Calculated properties

Task: estimate the optPBE-vdW result for YLuInO2 (#107).
Answer: E_form -2.59 eV/atom

Task: estimate the HSE12s result for Ag2Zn (#139) (under biaxial strain of +1.2% in the (100) plane).
Answer: N(E) within ~0.2 eV of E_F 0.244 states/eV per atom, mean Fermi velocity ⟨v_F⟩ 13.44 10⁵ m/s, ΔE vs. the undeformed cell 1.073 meV per atom and half-trace of the in-plane stress tensor (compression negative) 0.725 GPa

Q: What does hybrid DFT (HSE06) give for NbRhIr2 (#123) (remark: without LO-TO splitting)?
A: The highest optical phonon frequency at Γ is 220 cm⁻¹.

Q: What does DFT-PBEsol give for CaNi4SiP2 (#123)?
A: The elastic constant C33 is 251.2 GPa, the elastic constant C44 is 82.74 GPa, the Poisson's ratio (Voigt–Reuss–Hill average) is 0.310, the longitudinal wave speed c_L in a polycrystal is 6.417 km s⁻¹, the polycrystalline transverse sound velocity is 3.365 km s⁻¹ and the elastic Debye temperature θ_D is 474.7 K.

Q: What does DFT (r2SCAN) give for ScAlTe3 (#11)?
A: The lowest optical phonon frequency at Γ (imaginary shown as negative) is 32.31 cm⁻¹.

Task: estimate the PBE0 result for Rb2NiBr5 (#107) (in the Cs2NiBr5 lattice) (remark: doubtful: the step to a band edge, which was taken from another method's bands, may not hold here).
Answer: calculated bandgap energy 1.83 eV

Task: estimate the DFT (LDA) result for IrCo2AlGa2 (#107).
Answer: magnetization M 0.03 μ_B/atom

Q: What does LAK give for Rb2PdCl4 (P4/mmm) (on the lattice of K2PdCl4) (remark: doubtful)?
A: The direction-averaged hole mass m_h (harmonic mean) is 2.551 mₑ.

Task: estimate the GFN1-xTB (tight binding) result for Ga3AlNAs3 (#6) (under biaxial strain of -0.5% in the (001) plane).
Answer: mean atomic volume 20.2 Å^3/atom

Q: What does DFT-PBEsol give for NbRh4Al5 (#123) (remark: without LO-TO splitting)?
A: The highest optical phonon frequency at Γ is 405 cm⁻¹.

Task: estimate the DFT-PBEsol result for HfRhCuSi2 (#119).
Answer: E_form -0.72 eV/atom

Task: estimate the DFT (r2SCAN) result for B2NP (#122).
Answer: cell length a 4.115 Å, c lattice constant 8.123 Å, calculated density 3.216 g cm⁻³, mean nearest-neighbour distance 1.715 Å, minimum distance from N to its nearest neighbors 1.644 Å and longest N–X distance (X = first-shell neighbor) 1.644 Å

Task: estimate the PET-OMAD-S (machine-learned potential) result for BaAuZnIn (#160).
Answer: bulk modulus 45 GPa

Task: estimate the rMS-RPBEl result for Pb4SSeTe2 (#160).
Answer: direction-averaged hole mass m_h (harmonic mean) 0.827 mₑ

Task: estimate the hybrid DFT (HSE06) result for cubic BaFeO3 (#221) (under biaxial strain of +2.4% in the (111) plane).
Answer: mean atomic volume 12.7 Å^3/atom
As measured, unstrained BaFeO3 (R3m) has a volume of 13.08 Å³/atom (293 K, diffraction).

Task: estimate the DFT (r2SCAN) result for YB2C2 (#140).
Answer: E_form -0.58 eV/atom